Simulation summary

GGA-PBEsol gives PtVNb2 (#131) (spins alternating (100) planes) a density of 11.30 g/cc and a mean nearest-neighbor separation of 2.570 Å. In the lab, TiHfO4 (orthorhombic, Pbcn) shows an optical gap of 3.42 eV (film, annealed, indirect allowed transition, XPS Hf:Ti 0.38:0.62, optical absorption). HSE predicts that TiHfO4 (#113) (+0.5% biaxial strain in the (001) plane) has a theoretical E_gap of 3.9 eV. PBEsol+SOC gives Ca2RhPt3 (R-3m) a theoretical E_gap of 0.0 eV. GGA-PBEsol predicts that SrNiMnGe2 (I-4m2) (-1.5% biaxial strain in the (110) plane) has an atomic volume of 18 Å³/atom. optB86b-vdW predicts that AgNi4Ir (#156) has an atomic volume of 13 Å³/atom. PBEsol+SOC gives TiV2Cu (P4mm) (on the lattice of TiNb2Cu) a near-Fermi-level density of states (DOS, window half-width ≈ 0.2 eV) of 1.444 states/eV per atom and a mean Fermi velocity ⟨v_F⟩ of 1.976 10⁵ m/s. r²SCAN predicts that D019 Co3W (#194) (+1.6% biaxial strain in the (10-10) plane, other dimensions held) has a magnetization M of 0.5 μB/atom. HSE predicts that Sn2SrRb2Te4 (#12) has an average distance from the Te site to its first coordination shell of 3.165 Å. DFT-LDA predicts that Ti2Tl2O7 (#12) has a theoretical E_gap of 1.8 eV. r²SCAN gives SnPt4Sr2GeSi2 (#115) (at 16 GPa) a near-Fermi-level density of states (DOS, window half-width ≈ 0.2 eV) of 0.367 states/eV per atom. As measured, SrO (Fm-3m) has a volume of 14.99 Å³/atom (diffraction). r²SCAN predicts that zinc blende SrO (#216) has an atomic volume of 22 Å³/atom. BLYP gives W2CrTaC3 (#160) a near-Fermi-level density of states (DOS, window half-width ≈ 0.2 eV) of 0.559 states/eV per atom. PET-OMAD-S (machine-learned potential) gives Tl2HCl (#123) an E_form of -0.2 eV per atom. r²SCAN predicts that TiMn2S4 (#8) has a near-Fermi-level density of states (DOS, window half-width ≈ 0.2 eV) of 0.277 states/eV per atom, a spin polarization near E_F of 53.97 % and a largest local spin magnetic moment μ_spin of 4.331 μ_B. PBEsol+SOC predicts that Pt5W (#123) (at 16 GPa) has a theoretical E_gap of 0.0 eV. GGA-PBEsol predicts that Zn2Si2PSb2As (#5) (+3% biaxial strain in the (001) plane) has an E(ε) − E(0) of 15.28 meV/atom and a half-trace of the in-plane stress tensor (compression negative) of 3.419 GPa. SevenNet-0 (machine-learned potential) predicts that CdNaPS4 (#82) has an E_form of -0.6 eV per atom. HSE predicts that W5VN6 (P3m1) has an atomic volume of 11 Å³/atom. r²SCAN gives Pt2K2RbCsTe4 (#5) (-0.5% biaxial strain in the (010) plane) an E(ε) − E(0) of 0.378 meV/atom and a half-trace of the in-plane stress tensor (compression negative) of -0.348 GPa. BEEF-vdW gives Rh3Co2Ru3 (#25) a magnetization M of 0.4 μB/atom. r2SCAN+D3(BJ) predicts that thiourea (CH4N2S) (#62) (+1.2% uniaxial strain along [001]) (remark: doubtful) has a direction-averaged hole mass m_h (harmonic mean) of 1.282 m_e. r²SCAN gives TaRuAgO6 (P312) a magnetization M of 0.2 μB/atom. SCC-DFTB+LJ (tight binding) predicts that C22H24S4 (P-1) has a direction-averaged hole mass m_h (harmonic mean) of 3.179 m_e. r²SCAN predicts that AlGaIn2O6 (#8) has an effective mass of electrons of 0.26 m_e.